Calculated properties

compound & space group & case & functional & remark & result & expt. \\
\hline
calcium plumbate & #55 & - & DFT-PBE & - & theoretical band gap 1.5 eV & band gap 2.94 eV (orthorhombic, powder) \\
MgCuAs & #146 & - & DFT-r2SCAN & - & energy of formation -0.3 eV/atom & - \\
Ca2Pr7Cu2Bi9 & P-3 & - & DFT-PBE & - & density 7.83 g/cm³; energy above competing phases 22 meV/atom; states at Fermi level 0.17 per eV per atom & - \\
LaAcF6 & Pmmn & - & r2SCAN+rVV10 & - & density 6.97 g/cm³; energy above competing phases 21 meV/atom; cohesive energy 6.25 eV/atom & - \\
UReOs & #63 & no spin & DFT-r2SCAN & - & energy of formation 0.0 eV/atom & - \\
Cs$_{2}$TlAlH$_{6}$ & #12 & no spin & DFT-r2SCAN & - & density 3.69 g/cm³; cohesive energy 2.32 eV/atom & - \\
Ni2Te & P4/nmm & - & r2SCAN+rVV10 & - & energy of formation 0.0 eV/atom & - \\
Ba$_{6}$PtI$_{10}$ & #2 & - & DFT-HSE06 & - & theoretical band gap 2.9 eV & - \\
CoSbTe & Pmn21 & - & r2SCAN+rVV10 & - & energy of formation -0.2 eV/atom & - \\
NaLuTe2 & P63/mmc & - & DFT-HSE06 & - & theoretical band gap 1.7 eV & - \\
Mn3CrS4 & Pmn21 & - & DFT-r2SCAN & - & largest atomic moment 4.11 μB; magnetisation 0.07 T; lead of parallel spins over the best other order -149 meV per magnetic atom & - \\
SbBO$_{4}$ & #141 & - & DFT-r2SCAN & - & net moment 0.0 μB/atom & - \\
Sc$_{2}$Si$_{2}$B & #71 & - & DFT-r2SCAN & - & energy of formation -0.4 eV/atom & - \\
GeV$_{4}$S$_{8}$ & #216 & - & DFT-r2SCAN & the magnetic order is undecided & net moment 0.0 μB/atom & - \\
Ba$_{2}$FeO$_{3}$ & #164 & - & r2SCAN+U & - & density 6.27 g/cm³; energy above competing phases 287 meV/atom & - \\
lithium disilicate & #37 & - & DFT-r2SCAN & - & theoretical band gap 6.0 eV & - \\
TlCrTe$_{2}$ & #164 & - & DFT-r2SCAN & - & net moment 0.8 μB/atom & - \\
SbN$_{2}$S$_{2}$Cl$_{5}$ & #12 & - & r2SCAN+D4 & - & energy of formation -0.3 eV/atom & - \\
MnMoCl$_{4}$ & #89 & - & r2SCAN+U & - & net moment 0.0 μB/atom & - \\
ScTiCu2 & Fm-3m & - & DFT-r2SCAN & - & volume 16 Å³/atom & - \\
H5P3O10 & P1 & - & r2SCAN+rVV10 & - & density 2.40 g/cm³; cohesive energy 4.60 eV/atom & - \\
Sc$_{2}$Pt & #140 & - & DFT-r2SCAN & - & net moment 0.3 μB/atom & - \\
K2CrO4 & P-3m1 & - & DFT-r2SCAN & - & energy of formation -2.1 eV/atom & K2CrO4 (Pnma): formation enthalpy -1382.8 kJ/mol, or -2.0474 eV/atom (298 K) \\
Cs$_{2}$NaAlF$_{6}$ & #225 & - & DFT-HSE06 & - & theoretical least direct gap 9.27 eV & - \\
KVTe2 & R-3m & - & DFT-PBE & - & net moment 0.5 μB/atom & - \\
Rb$_{2}$AgGaBr$_{6}$ & #87 & - & DFT-HSE06 & - & theoretical least direct gap 1.47 eV & - \\
W2MnFe3 & P63/mmc & - & DFT-r2SCAN & - & volume 13 Å³/atom & - \\
aluminum oxyfluoride & #59 & - & r2SCAN+D4 & - & theoretical band gap 6.7 eV & - \\
Li$_{12}$Zn$_{5}$Al$_{3}$ & #160 & - & DFT-PBE & - & net moment 0.0 μB/atom & - \\
CrMnAs$_{2}$ & #11 & - & DFT-PBE & - & volume 15 Å³/atom & - \\
Ba2CrO6Ru & R-3m & - & DFT-r2SCAN & - & density 6.44 g/cm³; energy above competing phases 8 meV/atom; cohesive energy 5.50 eV/atom & - \\
MnP-type FeP & Pnma & - & DFT-r2SCAN & - & net moment 0.0 μB/atom & - \\